{"compound": "orthorhombic Ni3Pd2PtRu2", "space_group": "Pmm2, #25", "method": "PBEsol", "DOS within ~0.2 eV of EF [states/eV per atom]": 1.594}
{"compound": "orthorhombic B3AlP3Sb", "space_group": "Amm2, #38", "method": "PBE", "DOS within ~0.2 eV of EF [states/eV per atom]": 0.166, "Hill-averaged shear modulus GH [GPa]": 58.47, "isotropic Young's modulus in the Voigt–Reuss–Hill (VRH) scheme [GPa]": 146.1, "VRH Poisson's ratio": 0.250, "HV (empirical estimate) [GPa]": 8.829, "longitudinal sound velocity vl (polycrystalline) [km s⁻¹]": 6.853}
{"compound": "cubic AlNb6As", "space_group": "Pm-3, #200", "method": "PBE", "DOS within ~0.2 eV of EF [states/eV per atom]": 1.191}
{"compound": "tetragonal TiNbN2", "space_group": "P4/mmm, #123", "method": "revTPSS", "DOS within ~0.2 eV of EF [states/eV per atom]": 0.436, "average electron speed at the Fermi level [10⁵ m/s]": 8.115}
{"compound": "TaNbCo4", "space_group": "F-43m", "system": "+2% uniaxial strain along [001], other dimensions held", "method": "PBE", "DOS within ~0.2 eV of EF [states/eV per atom]": 1.547, "spin polarisation of the electronic states near the Fermi level [%]": -13.79, "maximum local spin moment [μB]": 0.298, "strain energy per atom [meV/atom]": 5.311, "uniaxial stress (+ tensile, − compressive) [GPa]": 6.844}
{"compound": "tetragonal Hf3BC2", "space_group": "I4/mmm, #139", "system": "under an applied pressure of 8 GPa", "method": "rSCAN", "DOS within ~0.2 eV of EF [states/eV per atom]": 0.248}
{"compound": "RhCuAl", "space_group": "Pmmm", "method": "PBEsol", "DOS within ~0.2 eV of EF [states/eV per atom]": 0.814}
{"compound": "D023 hafnium trialuminide", "system": "-1% axial strain in the [001] direction", "method": "LDA", "DOS within ~0.2 eV of EF [states/eV per atom]": 0.287}
{"compound": "AlInAs2", "space_group": "P-3m1", "system": "at 3 GPa", "method": "optB88-vdW", "DOS within ~0.2 eV of EF [states/eV per atom]": 0.454}
{"compound": "orthorhombic PtSi", "space_group": "Pnma", "method": "PBEsol", "DOS within ~0.2 eV of EF [states/eV per atom]": 0.232, "Hill-averaged shear modulus GH [GPa]": 75.03, "isotropic Young's modulus in the Voigt–Reuss–Hill (VRH) scheme [GPa]": 199.6}
{"compound": "tetragonal HfGeN2", "space_group": "P4/mmm, #123", "method": "r2SCAN+rVV10", "DOS within ~0.2 eV of EF [states/eV per atom]": 0.327, "average electron speed at the Fermi level [10⁵ m/s]": 7.452}
{"compound": "C11b niobium disilicide", "method": "PBE", "DOS within ~0.2 eV of EF [states/eV per atom]": 0.314, "average electron speed at the Fermi level [10⁵ m/s]": 6.764}
{"compound": "trigonal GaCuOTe", "space_group": "P3m1, #156", "system": "under an applied pressure of 3 GPa", "method": "PBE", "DOS within ~0.2 eV of EF [states/eV per atom]": 0.473, "average electron speed at the Fermi level [10⁵ m/s]": 4.550}
{"compound": "NiAs-type molybdenum mononitride", "system": "+2% axial strain in the [11-20] direction", "method": "vdW-DF-cx", "DOS within ~0.2 eV of EF [states/eV per atom]": 0.472, "average electron speed at the Fermi level [10⁵ m/s]": 6.844}
{"compound": "VMn", "space_group": "Pm-3m", "method": "LDA", "remark": "doubtful", "DOS within ~0.2 eV of EF [states/eV per atom]": 0.358}
{"compound": "monoclinic Al5In", "space_group": "C2/m, #12", "system": "+4.5% axial strain in the [001] direction", "method": "PBEsol", "DOS within ~0.2 eV of EF [states/eV per atom]": 0.415, "strain energy per atom [meV/atom]": 2.716, "uniaxial stress (+ tensile, − compressive) [GPa]": 1.743}
{"compound": "monoclinic ReMoTe4", "space_group": "Cm, #8", "system": "-0.5% axial strain in the [010] direction", "method": "PBE+D3(BJ)", "DOS within ~0.2 eV of EF [states/eV per atom]": 0.420, "strain energy per atom [meV/atom]": 0.129, "uniaxial stress (+ tensile, − compressive) [GPa]": -0.520}
{"compound": "NbW2Mo", "space_group": "Pm", "system": "+0.75% uniaxial strain along [100]", "method": "r2SCAN", "DOS within ~0.2 eV of EF [states/eV per atom]": 0.386, "average electron speed at the Fermi level [10⁵ m/s]": 7.788, "strain energy per atom [meV/atom]": 0.646, "uniaxial stress (+ tensile, − compressive) [GPa]": 1.760}
{"compound": "eta-diiron carbide", "system": "AFM stacking of FM (001) layers", "method": "PBE", "DOS within ~0.2 eV of EF [states/eV per atom]": 0.683, "maximum local spin moment [μB]": 1.709}
{"compound": "LaIrIn5", "space_group": "P4/mmm", "method": "LDA (VWN)+SOC", "DOS within ~0.2 eV of EF [states/eV per atom]": 0.337}
{"compound": "cubic Ru (ruthenium metal)", "space_group": "Fm-3m, #225", "method": "PBE", "DOS within ~0.2 eV of EF [states/eV per atom]": 1.108, "average electron speed at the Fermi level [10⁵ m/s]": 6.664, "Hill-averaged shear modulus GH [GPa]": 190.0, "isotropic Young's modulus in the Voigt–Reuss–Hill (VRH) scheme [GPa]": 473.0, "single-crystal elastic constant C11 [GPa]": 476.9, "single-crystal elastic constant C12 [GPa]": 224.4, "lab value": "Ru (P63/mmc): shear modulus = 168.6 GPa, Young's modulus = 475.8 GPa (single crystal, Hill average of measured single-crystal constants)"}
{"compound": "LaNi3Pb2", "space_group": "P6/mmm", "system": "at 1.5 GPa", "method": "PBE", "DOS within ~0.2 eV of EF [states/eV per atom]": 1.114}
{"compound": "monoclinic CoPt3GeSi3", "space_group": "Pm, #6", "system": "ε_biax = -1.5% in the (001) plane, all other strains zero", "method": "rev-vdW-DF2", "DOS within ~0.2 eV of EF [states/eV per atom]": 0.280}
{"compound": "cubic WAgKCl6", "space_group": "F-43m, #216", "method": "PBEsol", "DOS within ~0.2 eV of EF [states/eV per atom]": 0.784}
{"compound": "orthorhombic AlCoAgTi", "space_group": "Pmmm, #47", "method": "LAK", "DOS within ~0.2 eV of EF [states/eV per atom]": 0.792, "average electron speed at the Fermi level [10⁵ m/s]": 3.137}
{"compound": "MgLa6Ga", "space_group": "P4/mmm", "method": "PBEsol", "DOS within ~0.2 eV of EF [states/eV per atom]": 1.282}
{"compound": "TiGeSi", "space_group": "F222", "method": "r2SCAN", "DOS within ~0.2 eV of EF [states/eV per atom]": 0.345}
{"compound": "monoclinic Ni2PdIrSi4", "space_group": "Pm, #6", "method": "PBE", "DOS within ~0.2 eV of EF [states/eV per atom]": 0.244}
{"compound": "Nb2AlC MAX phase", "space_group": "P63/mmc", "system": "at 3 GPa", "method": "revPBE+SOC", "DOS within ~0.2 eV of EF [states/eV per atom]": 0.401}
{"compound": "orthorhombic Sn2Zn3Ag3", "space_group": "Pmm2, #25", "method": "r2SCAN+SOC", "DOS within ~0.2 eV of EF [states/eV per atom]": 0.273}
{"compound": "AgAl", "space_group": "Pm", "system": "+3% biaxial strain in the (001) plane, other dimensions held", "method": "LDA", "DOS within ~0.2 eV of EF [states/eV per atom]": 0.300}
{"compound": "rhombohedral PbSi4CGe4", "space_group": "R3m, #160", "system": "under an applied pressure of 4 GPa", "method": "GFN1-xTB (tight binding)", "DOS within ~0.2 eV of EF [states/eV per atom]": 0.322}